Task: estimate the HSE03 result for cadmium thioaluminate (P-42m).
Answer: volume 22.7 A^3/atom
As measured, CdAl2S4 (I-4) has a volume of 22.82 Å³/atom (diffraction).

Task: estimate the N12 result for AuPdIn₂ (Pm).
Answer: volume 19.2 A^3/atom

Task: estimate the BEEF-vdW result for hexagonal lithium antimonide.
Answer: volume 19.6 A^3/atom
In experiments on Li3Sb (P63/mmc), the volume is 19.88 Å³/atom (diffraction).

Task: estimate the HSE06 hybrid DFT result for ScPtNiIn (I-4m2).
Answer: volume 16.5 A^3/atom